HSEsol gives Pd₂NiGe₄ [R3̄m] (keeping the Pd₂NiSn₄ lattice) a N(E) within ~0.2 eV of EF of 0.427 states/eV per atom.
r²SCAN gives HfCoGa₂ [Cmcm] a N(E) within ~0.2 eV of EF of 0.417 states/eV per atom, a Hill shear modulus of 80.94 GPa, a VRH Young's modulus of 207.2 GPa, a polycrystalline Poisson's ratio ν (Hill average) of 0.280, a polycrystalline longitudinal sound velocity of 5.019 km/s and a transverse acoustic velocity vT in polycrystalline form of 2.776 km/s.
LDA gives Mn₂IrRu₂PtAl₂ [P4̄m2] (keeping the Mn₂IrCo₂PtAl₂ lattice) a N(E) within ~0.2 eV of EF of 0.634 states/eV per atom, a spin polarization near the Fermi level of 93.81 % and a largest local spin magnetic moment μ_spin of 3.113 μ_B.
r²SCAN gives D023 MnPd₃ (remark: not the ground state) a N(E) within ~0.2 eV of EF of 0.713 states/eV per atom, a spin polarization near the Fermi level of -32.30 % and a largest local spin magnetic moment μ_spin of 4.304 μ_B. In the lab, it shows an ordered moment of 4 μB (powder, for Mn, neutron diffraction).
TM gives SrAuBi [I4₁md] a N(E) within ~0.2 eV of EF of 0.411 states/eV per atom.
LDA predicts that AlB2-type TaB₂ (ε_[112̄0] = +2.4%, uniaxial) has a N(E) within ~0.2 eV of EF of 0.333 states/eV per atom and an avg. Fermi velocity vF of 8.625 10⁵ m/s.
LDA predicts that CaOsCoC₂ [I4̄m2] has a N(E) within ~0.2 eV of EF of 0.425 states/eV per atom.
optB88-vdW gives AuAsSe [P21/m] (at 6 GPa) (remark: doubtful) a N(E) within ~0.2 eV of EF of 0.356 states/eV per atom.
GGA-PBEsol predicts that TiMo [C2/m] has a N(E) within ~0.2 eV of EF of 1.262 states/eV per atom, a Hill shear modulus of 45.52 GPa, a VRH Young's modulus of 126.0 GPa, a polycrystalline Poisson's ratio ν (Hill average) of 0.385, a polycrystalline longitudinal sound velocity of 5.613 km/s and a transverse acoustic velocity vT in polycrystalline form of 2.431 km/s.
LDA gives Mo4TaN4 [I4/m] a N(E) within ~0.2 eV of EF of 0.329 states/eV per atom.
vdW-DF3-opt1 predicts that PdNiAu₆ [I4/mmm] ((001) plane strained biaxially by -2%) has a N(E) within ~0.2 eV of EF of 0.516 states/eV per atom.
EV93 predicts that Sn₃Ge₃Si₂ [R3m] has a N(E) within ~0.2 eV of EF of 0.097 states/eV per atom.
rev-vdW-DF2 gives TiOCl [Pmmn] (ε_[010] = -2.25%, uniaxial) (remark: doubtful: the average over energy may be far from the value at the Fermi level itself, and can even change the other way) a N(E) within ~0.2 eV of EF of 0.507 states/eV per atom.
r²SCAN predicts that Cr₂Mn₃Al [P4/mmm] (pressure: 7.5 GPa) has a N(E) within ~0.2 eV of EF of 0.503 states/eV per atom.
vdW-DF-C09 gives Ta₅W₃ [R32] a N(E) within ~0.2 eV of EF of 1.074 states/eV per atom.
r²SCAN+rVV10 predicts that Hf₄InBi [Cmmm] has a N(E) within ~0.2 eV of EF of 0.511 states/eV per atom.